First-principles data

compound, symmetry, case, method, remark, result, observed
cubic Ce-Ni compound CeNi, Pm-3m, -, r2SCAN meta-GGA, without LO-TO splitting, top zone-centre optical mode 107 1/cm, -
cubic rhodium bismuth selenide (RhBiSe), P213, under an applied pressure of 6 GPa, HSE06 hybrid DFT, -, theoretical band gap Eg 0.77 eV, -
tetragonal Y-Cu-Al-Ga compound YCu2AlGa, I4mm, under an applied pressure of 15 GPa, vdW-DF2, -, theoretical band gap Eg 0.00 eV, -
chalcopyrite ZnGeAs2, -, under an applied pressure of 1 GPa, r²SCAN0, -, theoretical band gap Eg 1.87 eV, ZnGeAs2 (I-42d) at ambient pressure: band gap = 1.15 eV